First-principles data

Crystal	Space group	System	expt.	Method	Remark	Theoretical energy band gap [eV]
calcium lanthanum silver germanide (Ca2LaAg2Ge2)	R-3m	-	-	r2SCAN meta-GGA	-	0.00
Pd5S2	C2/c	-	-	DFT (PBEsol)	-	0.00
intermetallic Mg3Ag2Ga4Al2	P-3m1	-	-	vdW-DF-cx	-	0.00
calcium niobium tin germanide (Ca4Nb4Sn3Ge)	Amm2	-	-	HSE06 hybrid DFT	-	0.00
LiBr (lithium bromide)	-	slab model of the (11-20) surface, ~8 Å thick	-	DFT (PBEsol)	-	5.04
intermetallic UPt	R-3m	(11-20) slab, 4.3 Å thick film	bulk UPt (phase not stated): band gap = 0 eV (a metal, no gap)	HSE06 hybrid DFT	-	0.00
BiSbSSe2	Cm	-	-	HSE06@PBE	-	0.70
intermetallic Ti3Co2Ga3	P-62m	(10-10) slab, 17.1 Å thick film	-	DFT-LDA	-	0.00
intermetallic Sc2Zn	I4/mmm	(100) slab, 8.1 Å thick film	-	HISS	-	0.00
intermetallic Ti4IrCu	-	slab model of the (110) surface, ~8 Å thick	-	BEEF-vdW	-	0.00
silver copper indium telluride (AgCuIn2Te4)	I-42m	-	-	HSE06 hybrid DFT	-	0.71
intermetallic Ta2Ti5WMo4	I4/mmm	-	-	r2SCAN meta-GGA	-	0.00
uranium ruthenium silicide (URu2Si2)	I4/mmm	(100) slab, 6.2 Å thick film	bulk URu2Si2 (I4/mmm): band gap = 0 eV (a metal, no gap)	DFT (PBEsol)	not the ground state	0.00
AgBS2	-	slab model of the (001) surface, film thickness ~9 Å, plane indexed on the ordered lattice, O replacing the outermost S atoms	-	HSE12	-	3.21
calcium rhodium antimonide (CaRhSb2)	P4/nmm	(100) slab, 4.3 Å thick film	-	HSE06 hybrid DFT	-	0.00
intermetallic PtCu4Ga	P-3m1	(11-20) slab, 4.1 Å thick film	-	optB88-vdW	-	0.00
CaZrIr2Al	I-4m2	(100) surface, 6.3 Å film	-	r2SCAN meta-GGA	-	0.00
AlSiP3	Pnma	(001) slab, 6.1 Å thick film	-	r²SCAN+D3(BJ)	-	1.44
cesium sodium vanadium oxide (Cs2NaVO4)	P21/m	(010) slab, 6.1 Å thick film	-	HSE03+SOC	-	4.54
Ga3NAsSb	Cm	(010) slab, 7.6 Å thick film	-	HSE06 hybrid DFT	-	1.69
cobalt aluminum silicide (Co2AlSi)	-	slab model of the (110) surface, film thickness ~8 Å, plane indexed on the ordered lattice, Zn replacing the outermost Al atoms	-	GAM	-	0.00
cobalt thallium selenide (Co2TlSe2)	I4/mmm	(101) slab, 10.9 Å thick film	-	BEEF-vdW	-	0.00
VGaO3	Cmcm	(110) surface, 9.0 Å film	-	HSE06 hybrid DFT	not the ground state; doubtful: the cell's symmetry or starting geometry may have kept it from a lower structure	1.84
Al2MoO6	P42/mnm	(100) surface, 9.0 Å film	-	r2SCAN meta-GGA	-	0.83
titanium cobalt selenide (TiCo2Se3)	P21/m	two-dimensional structure, number of layers: 1	-	PBEsol+DMFT	-	0.00
PtS2 (platinum disulfide)	P63mc	two-dimensional structure, 2-layer	PtS2 (P-3m1): optical gap = 1.6 eV (nanostructure, 1 layer)	rev-vdW-DF2	-	1.04
α-osmium tetraphosphide	-	-	band gap = 0.4 eV (r, CdP4 type, powder, 300 to 500 K, thermal gap, twice the resistivity activation energy, resistivity vs temperature)	HISS	-	1.63
Ca2CdI6	P-31m	sheet, 2 layers	-	r²SCAN+rVV10	-	3.25
intermetallic MgTiIrPt	I-4m2	(100) slab, 8.3 Å thick film	-	r2SCAN meta-GGA	-	0.00
strontium phosphide (Sr2P)	Fd-3m	-	-	HSE06 hybrid DFT	-	0.00
AgNbSeS2	Cmc21	-	-	HSE06 hybrid DFT	doubtful	0.32
intermetallic Au3Ag2Sn3	P63/mcm	(10-11) slab, 11.2 Å thick film	-	HSE06 hybrid DFT	-	0.00